Crystal	Symmetry	Case	Functional	V/N [Å^3/atom]	expt.
triclinic Co₃TeO₅	P1̄	-	r²SCAN+U+rVV10	12	-
trigonal Ca₃Sc	P312	-	r2SCAN meta-GGA	38	-
rhombohedral Ga₂GeSi₂Te₃	R3m	-	optB86b-vdW	28	-
monoclinic Ta₂MoN	P2₁/c	-	r2SCAN meta-GGA	14	-
Co2GaTaS6	P-3m1	-	r²SCAN+rVV10	17	-
orthorhombic K₃Ba₃Fe₈Co₄As₁₂	Cmmm	-	r2SCAN meta-GGA	21	-
monoclinic Pt₄Si	P2₁/m	-	r2SCAN meta-GGA	16	-
MnFeSn	Pnma	-	r2SCAN meta-GGA	16	-
triclinic Fe₃Si₄O₁₂	P1	-	r²SCAN+U+rVV10	12	-
orthorhombic Mn₃Cu₃GaGe	Amm2	-	r2SCAN meta-GGA	13	-
Pb5O4	P4/n	-	r²SCAN+rVV10	21	-
hexagonal TaCr₂C₂P	P6₃/mmc	-	DFT (PBEsol)	10	-
V2MoIn	Fm-3m	-	r2SCAN meta-GGA	16	-
tetragonal AGS	-	-	r2SCAN meta-GGA	22	volume = 21.15 Å³/atom (diffraction)
tetragonal TaCO₄	P4₂/mnm	-	r²SCAN+rVV10	13	-
monoclinic Cs₂NiSe₃	C2/m	treated as non-magnetic	r2SCAN meta-GGA	34	-
Mn3AlAs3	C2221	-	r²SCAN+rVV10	21	-
rhombohedral TiOs₃	R3̄m	-	r2SCAN meta-GGA	15	-
tetragonal Mg₃NTe₂	P4/nmm	-	r²SCAN+rVV10	22	-
monoclinic TlGaSe₂ (thallium gallium selenide)	C2/m	-	r²SCAN+rVV10	28	TlGaSe2 (I4/mcm): volume = 26.01 Å³/atom (diffraction)
ScNbO3	Pca21	-	r2SCAN meta-GGA	11	-
monoclinic BiCo₂GaO₅	P2₁/c	-	r²SCAN+U+rVV10	13	-
trigonal Sc₂ZrO₅	P31m	-	r2SCAN meta-GGA	12	-
rhombohedral Ca₂RuO₃(OH)₃	R3	-	r²SCAN+rVV10	11	-